{"formula": "Mg2CaP2", "sg": "P-3m1", "xc": "PET-OMat-S (machine-learned potential)", "volume per atom [Å³ per atom]": 21.8}
{"formula": "PdBaO3", "sg": "C2/m", "xc": "MACE-MPA-0 (machine-learned potential)", "volume per atom [Å³ per atom]": 15.6}
{"formula": "AlZn2Cu", "sg": "I-4m2", "xc": "r2SCAN+SOC", "volume per atom [Å³ per atom]": 13.7}
{"formula": "CuAgLa2", "sg": "P4/mmm", "xc": "r²SCAN", "volume per atom [Å³ per atom]": 25.9}
{"formula": "GaInYSc", "sg": "P4mm", "xc": "rSCAN", "volume per atom [Å³ per atom]": 22.5}
{"formula": "silicon carbide", "sg": "Cmmm", "experiment": "SiC (R3m): volume 10.34 Å³/atom (diffraction)", "xc": "rev-vdW-DF2", "volume per atom [Å³ per atom]": 14.6}
{"formula": "Ir5Cr", "sg": "P-62m", "xc": "PBEsol", "volume per atom [Å³ per atom]": 13.6}
{"formula": "MgB2SeS3", "sg": "Cm", "case": "biaxially strained by +0.75% in the (100) plane", "xc": "r²SCAN", "volume per atom [Å³ per atom]": 18.5}